{"formula": "pyrite-type GeN₂", "case": "at 5 GPa", "xc": "PBEsol", "atomic volume [Å3/atom]": 8.4}
{"formula": "orthorhombic Cu₂CdSnS₂Se₂", "sg": "Fmm2", "xc": "HSE06", "calculated E_gap [eV]": 0.86}
{"formula": "orthorhombic AlGa₃P₂AsSb", "sg": "Pmm2", "xc": "PET-MAD-S 1.6+D3(BJ) (machine-learned potential)", "polycrystalline longitudinal sound velocity [km s⁻¹]": 5.216, "transverse sound velocity v_t of the polycrystalline aggregate [km s⁻¹]": 3.006, "elastic Debye temperature θ_D [K]": 351.7}
{"formula": "KCa2InBr6", "sg": "R3", "xc": "B1WC", "calculated E_gap [eV]": 4.37}
{"formula": "Heusler FeCo₂In", "experiment": "volume 11.67 Å³/atom (diffraction)", "xc": "r2SCAN", "atomic volume [Å3/atom]": 13.1}
{"formula": "trigonal barium silver cadmium arsenide Ba₃Ag₂Cd₂As₄", "sg": "P3̄m1", "xc": "r2SCAN", "lowest zone-centre optic mode frequency (negative when imaginary) [cm^-1]": 35.22}
{"formula": "monoclinic Sr₂Ga₂Al₂TeS₇", "sg": "Cm", "xc": "r2SCAN0", "calculated smallest direct gap [eV]": 4.715}
{"formula": "rhombohedral alite (tricalcium silicate)", "case": "uniaxial strain ε = -0.5% along [0001]", "xc": "PBEsol", "static dielectric constant ε_0": 10.1}
{"formula": "tetragonal tantalum tungsten vanadium germanide TaWV₂Ge₂", "sg": "P4mm", "xc": "optB88-vdW", "atomic volume [Å3/atom]": 15.2}
{"formula": "KSrP", "sg": "F-43m", "xc": "PET-OMat-S (machine-learned potential)", "atomic volume [Å3/atom]": 34.3}
{"formula": "Pb5Se4Te", "sg": "Immm", "xc": "HSE06", "calculated smallest direct gap [eV]": 0.589}
{"formula": "tetragonal Co₄Rh intermetallic", "sg": "I4/m", "case": "(001) biaxial strain, ε = +1%", "xc": "PBEsol+SOC", "mean density of states in a window of roughly ±0.2 eV centred on E_F [states/eV per atom]": 1.276, "largest local magnetic moment (spin contribution) [Bohr magnetons]": 1.748, "maximum absolute site-resolved orbital moment m_orb [Bohr magnetons]": 0.080}
{"formula": "cubic RuTe₂ (ruthenium ditelluride)", "sg": "Pa3̄", "xc": "PET-OMAD-S (machine-learned potential)", "bulk modulus K [GPa]": 113}
{"formula": "rhombohedral MoNi₄ intermetallic", "sg": "R3̄m", "xc": "HSE06", "remark": "doubtful: the cell isn't fully relaxed", "magnetic moment [μB/atom]": 0.68}
{"formula": "orthorhombic perovskite MgTiO3", "sg": "Pnma", "experiment": "MgTiO3 (geikielite, R-3): band gap 3.7 eV", "xc": "HSE06", "calculated smallest direct gap [eV]": 3.991}
{"formula": "orthorhombic strontium manganese oxide Sr₂MnO₃", "sg": "Immm", "case": "uniaxial strain ε = +1% along [010]", "xc": "PBEsol", "magnetic moment [μB/atom]": 0.54}
{"formula": "monoclinic Se (selenium)", "sg": "C2/m", "case": "at 3 GPa", "xc": "PET-OMat-S+D3(BJ) (machine-learned potential)", "lowest zone-centre optic mode frequency (negative when imaginary) [cm^-1]": 27.39}
{"formula": "chalcopyrite AgGaS2", "sg": "I-42d", "case": "-3% biaxial strain in the (001) plane", "experiment": "unstrained AgGaS2 (I-42d): band gap 2.64 eV (optical absorption edge)", "xc": "DD-r2SCANH", "calculated E_gap [eV]": 2.60}
{"formula": "monoclinic Cu₂CdSiSTe₃", "sg": "Cm", "xc": "BEEF-vdW", "ΔE_f [eV atom⁻¹]": -0.24}
{"formula": "tetragonal scandium indium nitride ScInN₂", "sg": "I4₁/amd", "xc": "r2SCAN", "atomic volume [Å3/atom]": 12.1}
{"formula": "He", "sg": "Pm-3n", "xc": "RS-DDH", "calculated smallest direct gap [eV]": 24.20}
{"formula": "triclinic Sb₂Te₂SeS", "sg": "P1̄", "xc": "PET-OMAD-S+D3(BJ) (machine-learned potential)", "remark": "doubtful", "formation energy referenced to the C2/m phases of SbTeSe and SbTeS [meV per atom]": 4.356}
{"formula": "trigonal Ti₂AgAl₃ intermetallic", "sg": "P3m1", "xc": "PBEsol", "bulk modulus K [GPa]": 105}
{"formula": "rhombohedral Ga₅P₃Sb₂", "sg": "R3m", "xc": "PET-OMat-S (machine-learned potential)", "bulk modulus K [GPa]": 58}
{"formula": "hexagonal scandium hafnium oxide Sc₂HfO", "sg": "P6₃/mmc", "xc": "r2SCAN", "ΔE_f [eV atom⁻¹]": -1.60}
{"formula": "La3Au3Bi2SbH3", "sg": "R3", "xc": "SevenNet-0+D3(BJ) (machine-learned potential)", "atomic volume [Å3/atom]": 21.1}
{"formula": "tetragonal lanthanum nickel silicide LaNi₃Si", "sg": "P4mm", "xc": "r2SCAN", "calculated density [g/cc]": 7.251, "average nearest-neighbor distance ⟨d_NN⟩ [Å]": 2.426, "lattice parameter a [Å]": 4.044, "lattice parameter c [Å]": 4.804, "first-shell ⟨d⟩ at the Ni site [Å]": 2.286}
{"formula": "monoclinic Na₂LaBiTe₂S₂", "sg": "P2/m", "xc": "WC", "remark": "doubtful", "hole conductivity effective mass (directional harmonic mean) [mₑ]": 0.508}
{"formula": "Al4CO4", "sg": "Cmc21", "case": "+2% uniaxial strain along [010]", "xc": "r2SCAN+D3(BJ)-ATM", "strain energy E_s [meV per atom]": 2.011, "uniaxial stress (tension positive) [GPa]": 2.642}
{"formula": "orthorhombic MgAg₂SiSe₄", "sg": "Pmn2₁", "xc": "r2SCAN", "relative permittivity ε_r (electronic contribution, averaged over directions)": 6.055, "static refractive index n(0) averaged over directions": 2.461}
{"formula": "LaNi2As2", "sg": "I4/mmm", "case": "-1.5% biaxial strain in the (001) plane", "xc": "r2SCAN", "mean density of states in a window of roughly ±0.2 eV centred on E_F [states/eV per atom]": 0.553, "strain energy E_s [meV per atom]": 1.976, "mean in-plane stress σ_∥ (positive = tensile) [GPa]": -1.492}
{"formula": "monoclinic GaAl₂BN₄", "sg": "Pm", "xc": "r2SCAN+SOC", "remark": "doubtful", "hole conductivity effective mass (directional harmonic mean) [mₑ]": 0.762}